DFT results

Crystal, Space group, System, Functional, Remark, Result, experiment
SiGe, Imm2, under -1% of biaxial strain in the (001) plane ({10-10} on the underlying hexagonal axes), DFT (PBE), -, lattice parameter a 3.913 Å; lattice parameter b 12.92 Å; lattice constant c 6.880 Å, -
trigonal Ge3Si, "P3m1, trigonal", "(11-20) facet, 12.0 Å film, hydrogen-capped", HSE06 hybrid DFT, -, ionization energy 4.8 eV, -
orthorhombic Ta2O5, "Pmmn, orthorhombic", "(0 1 0) facet, 19.7 Å film", revPBE, -, electron affinity 4.3 eV, Ta2O5 (phase not stated): electron affinity 3.3 eV
HfWN2, P-6m2, "Pb substituting for Hf, 1 in 9", MACE-MPA-0 (machine-learned potential), -, substitution energy E_sub 3.8 eV, -
Cu, Fm-3m, "(111) surface, 8.4 Å film", MACE-MPA-0 (machine-learned potential), -, γ_surf 1.2 J/m2, Cu (Fm-3m): mean surface energy 1.72 J/m² (polycrystal)
HfTi3O8, C222, "N substituting for O (site 1 of 3), 1 in 24", DFT (PBEsol), -, "lattice parameter a 5.407 Å; lattice parameter b 9.828 Å; lattice constant c 5.416 Å; doped-site bond distance d_avg, averaged over the 3 nearest neighbours 2.049 Å; relative change in volume per atom 0.289 %", -
RuO2, P42/mnm, "(001) surface, 9.3 Å film", CHGNet 0.3.0 (machine-learned potential), -, γ_surf 1.2 J/m2, -
tetragonal TiNbRu2, "P4/mmm, tetragonal", "(1 1 0) facet, 8.6 Å film", DFT (PBE), -, vacuum work function 4.5 eV, -
CsY, -, "thin (10-10)-oriented layer, about 8 Å thick, with K for the outermost Cs", DFT (PBEsol), -, density of electronic states g(E) within roughly 0.2 eV on either side of the Fermi level 1.669 states/eV per atom, -
rhombohedral Ga2TeSe, "R3m, rhombohedral", "2D sheet, 3 layers", PBEsol+D3, -, energy of cleavage 0.4 J/m2, -
rhombohedral AgGaNBr, "R3m, rhombohedral", "(11-20) facet, 8.3 Å film", HSE06 hybrid DFT, -, ionization energy 6.9 eV, -
SiSn, Amm2, "(010) surface, 8.4 Å film, hydrogen-capped", DFT-LDA, -, electron affinity 3.5 eV, -
orthorhombic BN, "Fmm2, orthorhombic", "2D sheet, 3 layers", rev-vdW-DF2, -, electron affinity 2.1 eV, "BN (cubic, F-43m): electron affinity -0.3 eV"
trigonal KAgBr2, "P-3m1, trigonal", "neutral Br vacancy, 36-atom cell", DFT (PBEsol), -, theoretical widest DOS gap near the Fermi level E_F 1.851 eV; theoretical energy separation between the highest filled and lowest empty states 0.000 eV, -
anti-CdCl2-type Cs2O, -, -, DFT (PBEsol), -, lattice parameter a 4.125 Å; lattice constant c 20.65 Å; density ρ 4.614 g cm⁻³; avg. NN distance r_NN 2.820 Å; mean nearest-neighbour (NN) distance of cesium for a coordination number of 3 2.820 Å, "a = 4.256, c = 18.99 Å (X-ray powder diffraction), density 4.65 g/cm³"
hcp Ag, P63/mmc, "(0001) surface, 11.8 Å film", SCC-DFTB (tight binding), -, density of electronic states g(E) within roughly 0.2 eV on either side of the Fermi level 0.354 states/eV per atom, -
monoclinic BiSbO4, C2/c, "Pb substituting for Bi, 25% Pb", DFT (PBE), -, total spin magnetic moment of the cell 1 μB; maximum spin magnetic moment on a single atom 0.226 μB, -
monoclinic Sb2S3, "C2/m, monoclinic", "neutral Sb vacancy (5-fold site), 30-atom cell", PBE+D3, doubtful, total spin magnetic moment of the cell 0.001 μB; maximum spin magnetic moment on a single atom 0.000 μB, -
rhombohedral PdNi4, "R-3m, rhombohedral", "(10-11) facet, 4.5 Å film", DFT (PBE), -, γ_surf 2.0 J/m2, -
trigonal In2AlPAs2, "P3m1, trigonal", "(11-20) facet, 8.4 Å film", PBEsol+D3, doubtful: it includes the strain energy of another functional's geometry, γ_surf 0.8 J/m2, -
trigonal HgZn2S2Se, "P3m1, trigonal", -, MACE-MPA-0+D3(BJ) (machine-learned potential), -, C44 8.49 GPa; Hill-averaged Poisson ratio 0.392, -
trigonal Si2CGe, "P3m1, trigonal", -, GFN1-xTB (tight binding), -, density of electronic states g(E) within roughly 0.4 eV on either side of the Fermi level 0.070 states/eV per atom, -
trigonal Ge5Si2C, "P3m1, trigonal", "(11-20) facet, 5.6 Å film", DFT (PBEsol), doubtful, density of electronic states g(E) within roughly 0.2 eV on either side of the Fermi level 0.229 states/eV per atom, -
hexagonal KSn2AsBr2, "P-6m2, hexagonal", "neutral Br vacancy, 24-atom cell", DFT (PBEsol), "doubtful: the moment doesn't fit the electron count, so bands are partly filled on this k-mesh", theoretical energy separation between the highest filled and lowest empty states 0.000 eV, -
Zn2SiO4, I-42d, "Ga substituting for Si, 1 in 4", HSE06 hybrid DFT, -, theoretical widest DOS gap near the Fermi level E_F 3.674 eV; theoretical energy separation between the highest filled and lowest empty states 0.000 eV; total spin magnetic moment of the cell 1 μB; maximum spin magnetic moment on a single atom 0.177 μB, "undoped Zn2SiO4 (willemite, R-3): band gap 5.4 eV"
HfZrTi2O8, Pmmm, -, SevenNet-l3i5 (machine-learned potential), doubtful: the cell and its end members may not have kept one structure, ZrTiO4–HfTiO4 mixing energy (Pmmm endmembers as reference) 1.218 meV per atom, -
CoNiCu2, Pmmm, -, DFT (PBEsol), -, lattice parameter a 2.451 Å; lattice parameter b 3.599 Å; lattice constant c 4.927 Å; density ρ 9.349 g cm⁻³; avg. NN distance r_NN 2.451 Å; shortest interatomic distance d_min 2.451 Å, -
orthorhombic RuNiGe2, "Pmn21, orthorhombic", "(0 1 0) facet, 17.0 Å film", SevenNet-l3i5 (machine-learned potential), -, γ_surf 1.6 J/m2, -
tetragonal Cd2SSe, "P4/mmm, tetragonal", -, DFT-LDA, -, ⟨v_F⟩ 3.864 10⁵ m/s, -
PdSi, Pmmn, -, DFT (PBEsol), -, lattice parameter a 3.331 Å; lattice parameter b 3.352 Å; lattice constant c 5.003 Å; density ρ 7.998 g cm⁻³; avg. NN distance r_NN 2.461 Å; shortest interatomic distance d_min 2.461 Å, "PdSi (MnP type, Pnma): density 7.693 g/cm³ (X-ray density)"
cubic Mo6PtAl, "Pm-3, cubic", "Ge atom occupying an Al lattice site, 1 in 4", DFT (PBEsol), -, substitution energy E_sub 0.1 eV, -
trigonal PdNiAs, "P31m, trigonal", "neutral Pd vacancy, 27-atom cell", DFT (PBE), -, average outward displacement of the defect's nearest neighbors -0.015 Å; largest host-atom relaxation distance 0.186 Å, -